Formula, Symmetry, System, measured, Method, Remark, Result
HfSiO4, Cmmm, "(010) surface, 13.0 Å film", -, HSE06@PBE, -, ionization energy 8.54 eV
GaAu(001) surface, Pnma, 12.9-Å-thick slab, -, DFT (PBEsol), -, workfunction 4.37 eV
Al6WTa, P4/mmm, -, -, DFT (PBEsol), doubtful, DOS within ~0.4 eV of EF 0.371 states/eV per atom
Hf2MgO5(010) surface, Cmcm, 10.4-Å-thick slab, -, HSE06@PBE, -, ionization energy 8.41 eV
PbGeO3, C2/m, "neutral O-site vacancy (V_{O}) (next to 2 Ge), relative to the pure elements, supercell of 30 atoms", -, DFT (PBEsol), -, defect formation energy 3.81 eV
fcc Sc, -, -, "Sc (P63/mmc): shear modulus 29.4 GPa (298 K), Young's modulus 75.2 GPa (298 K)", DFT (PBEsol), -, DOS within ~0.4 eV of EF 1.787 states/eV per atom; GH 24.86 GPa; E_VRH 64.69 GPa; elastic stiffness coefficient c11 74.10 GPa; elastic stiffness coefficient c12 44.30 GPa; elastic stiffness coefficient c44 35.02 GPa
Ta2O5, Pbam, "As replacing O (As_{O}) (site 1 of 3), 1 out of 20", undoped Ta2O5 (phase not stated): band gap 4.0 eV, mBJ, -, computed largest eigenvalue gap in the neighborhood of the Fermi level 2.589 eV; computed E_gap (HOMO-LUMO) 2.589 eV
AlAs, -, "(10-10) film, about 14 Å thick, with P for the outermost As", -, HSE06 hybrid DFT, -, electron affinity χ 3.67 eV
Mg2GeSe4, C2, -, -, DFT (PBE), -, V/N 27.0 A^3/atom
BiNaS2(11-20) surface, R-3m, 8.0-Å-thick slab, -, DFT (PBEsol), -, surface energy σ 0.45 J/m2
Cu3Co2(001) surface, Immm, 18.9-Å-thick slab, -, DFT (PBEsol), -, surface energy σ 3.25 J/m2
Heusler AlRu2Ti(110) surface, Fm-3m, 8.5-Å-thick slab, -, DFT (PBEsol), -, DOS within ~0.2 eV of EF 0.698 states/eV per atom
MoTaS2Se2, P-6m2, "neutral Se-on-S antisite defect (Se_{S}), relative to the pure elements, supercell of 24 atoms", -, PBE+D3(BJ), -, defect formation energy 0.36 eV
ordered SrZr0.5Ti0.5O3, I4/m, -, -, DFT (PBEsol), -, length of lattice vector a 5.611 Å; lattice constant c 8.079 Å
Al6SbAs5(10-10) surface, P31m, 12.2-Å-thick slab, -, SCAN, doubtful: it includes the strain energy of another functional's geometry, surface energy σ 0.78 J/m2
rutile GeO2, P42/mnm, "(100) surface, 8.9 Å film", -, DFT (PBEsol), -, electron affinity χ 6.21 eV
W3Mo2Si10, C2/m, -, -, DFT (PBEsol), -, formation energy per atom -0.50 eV atom⁻¹
CuPt-ordered GaP0.5As0.5(11-20) surface, -, 4.0-Å-thick slab, -, DFT (PBE), -, surface energy σ 0.57 J/m2
Sn2Pb3Se4S, Cm, -, -, HSE06 hybrid DFT, doubtful: it includes the strain energy of another functional's geometry, mixing enthalpy with respect to C2/m Pb3Sn2S5 and C2/m Pb3Sn2Se5 2.598 meV/atom
CdCl2-type CoCl2, -, "atomically thin sheet, 1 layer thick", -, HSE03, -, maximum local spin moment 2.687 μ_B
BaSrSi4, P-3m1, "Bi substituting for Si (site 1 of 2), 1 in 16", -, r2SCAN meta-GGA, -, DOS within ~0.4 eV of EF 0.231 states/eV per atom
ZrNBr, Pmmn, "sheet, 1 layer", -, r²SCAN+D3(BJ), -, energy of cleavage 0.24 J/m2
NbGaO4(100) surface, C2/m, 17.9-Å-thick slab, -, DFT-LDA, -, electron affinity χ 4.72 eV
TaAlO4(110) surface, C2/m, 7.2-Å-thick slab, -, LAK, -, computed bandgap 4.58 eV
Heusler InAg2Li, -, "Sn replacing Li (Sn_{Li}), 1 out of 8", -, DFT (PBEsol), -, length of lattice vector a 6.532 Å; mean distance between the dopant and its 8 nearest neighbours 2.891 Å; ΔV_atom/V_atom 2.572 %
rock-salt HfN(001) surface, -, 15.9-Å-thick slab, -, r2SCAN meta-GGA, doubtful: it includes the strain energy of another functional's geometry, surface energy σ 1.76 J/m2
Co3IrSi4, R3, "Pt replacing Ir (Pt_{Ir}), 1 out of 4", -, DFT (PBE), -, computed E_gap (HOMO-LUMO) 0.000 eV
SnSi5C6, P3m1, "neutral C interstitial (C_{i}), supercell of 48 atoms", -, DFT (PBEsol), "doubtful: the moment doesn't fit the electron count, so bands are partly filled on this k-mesh", total spin magnetic moment of the cell 0.875 μ_B; maximum local spin moment 0.237 μ_B
ordered Mg0.25Zn0.75O(11-20) surface, R3m, 8.1-Å-thick slab, "Mg0.25Zn0.75O (alloy, P63mc): band gap 3.83 eV (film, optical absorption)", DFT (PBEsol), -, computed bandgap 1.55 eV
Ni3Cs2Se4(110) surface, Fmmm, 10.8-Å-thick slab, -, DFT (PBE), -, surface energy σ 0.59 J/m2
ordered Ga0.6Al0.4As, R3m, -, "Ga0.6Al0.4As (alloy, F-43m): band gap 1.92 eV (film, 296 K, band-edge photoluminescence peak energy, composition by AES)", revPBE+D3(BJ), -, computed largest eigenvalue gap in the neighborhood of the Fermi level 0.945 eV; computed E_gap (HOMO-LUMO) 0.945 eV
PdCdO2(110) surface, Pmna, 7.0-Å-thick slab, -, MACE-MPA-0 (machine-learned potential), -, surface energy σ 0.94 J/m2